Computed values

Within v2-sregTM, a (001)-oriented surface of Ni$_{4}$Cr [I4/m] (3.4 Å thick film) is found to have an electronic density of states near the Fermi level (within about 0.2 eV) of 1.815 states/eV per atom, a spin polarization ratio near the Fermi energy of -26.22 % and a largest local spin magnetic moment μ$_{spin}$ of 3.587 μB.
CrCuBaS$_{3}$ [P2$_{1}$/m] was studied in HSE (remark: doubtful), where its electron band mass equals 0.52 mₑ.
Within HSE, the (110) surface of In6AsSb5 [Amm2] (8.4 Å film) is found to have an electronic density of states near the Fermi level (within about 0.2 eV) of 0.267 states/eV per atom.
heazlewoodite (Ni$_{3}$S$_{2}$) was studied in r²SCAN, where its electronic density of states near the Fermi level (within about 0.2 eV) equals 0.400 states/eV per atom.
Within r²SCAN, the (100) surface of MgAg2GeTe4 [I-42m] (15.8 Å film) is found to have an electron affinity (EA) of 5.3 eV.
Within r²SCAN, a (100)-oriented surface of ordered AlP$_{0.6}$As$_{0.4}$ [C2] (13.2 Å thick film) is found to have a valence band maximum below the vacuum level of 5.3 eV.
Within HSE, Mg2Zn3S5 [I-4m2] is found to have a calculated width of the largest electronic gap close to E$_{F}$ of 3.653 eV and a calculated gap between the highest occupied and lowest unoccupied levels of 3.653 eV.
Al$_{11}$MnLa [P-1] was studied in LDA, where its electronic density of states near the Fermi level (within about 0.4 eV) equals 0.466 states/eV per atom.
Within r²SCAN, a (100)-oriented surface of ScLa$_{2}$Te$_{2}$S$_{2}$ [I4/mmm] (11.9 Å thick film) (remark: doubtful) is found to have an electronic density of states near the Fermi level (within about 0.2 eV) of 0.474 states/eV per atom.
Ir on the Pt site in Cu3Au-type InPt$_{3}$ (1-in-24 replacement) was studied in r²SCAN, where its electronic density of states near the Fermi level (within about 0.4 eV) equals 0.679 states/eV per atom.
A neutral Al-on-Zn antisite in Ir2ZnAl [P4/mmm] (32-atom cell, from the pure elements) was studied in r²SCAN, where its defect formation energy equals -1.8 eV.
Ni$_{3}$Co$_{3}$W$_{2}$ [R32] was studied in MACE-MPA-0 (machine-learned potential), where its ΔE$_{f}$ equals 0.0 eV/atom.
Ni on the Ru site in RuYP [P-62m] (1-in-9 replacement) was studied in r2SCAN+rVV10, where its electronic density of states near the Fermi level (within about 0.4 eV) equals 0.354 states/eV per atom.
TiErSi [P4/nmm] was studied in HSEsol, where its electronic density of states near the Fermi level (within about 0.2 eV) equals 0.403 states/eV per atom, its spin polarization ratio near the Fermi energy equals 42.91 % and its largest local spin magnetic moment μ$_{spin}$ equals 3.131 μB. In experiments on it, the ordered moment is 8.4 μB (for Er, give or take 0.5, at 2 K, by neutron diffraction, on a powder).
Neutral interstitial O in PdCoO$_{3}$ [R-3] (40-atom supercell) was studied in LDA, where its electronic density of states near the Fermi level (within about 0.4 eV) equals 0.658 states/eV per atom.
Within r²SCAN, neutral antisite Ca on the Ag sublattice in Zn$_{7}$Ag$_{2}$Ca$_{3}$ [C2/m] (relative to the pure elements, supercell of 36 atoms) is found to have a defect formation energy of 0.7 eV.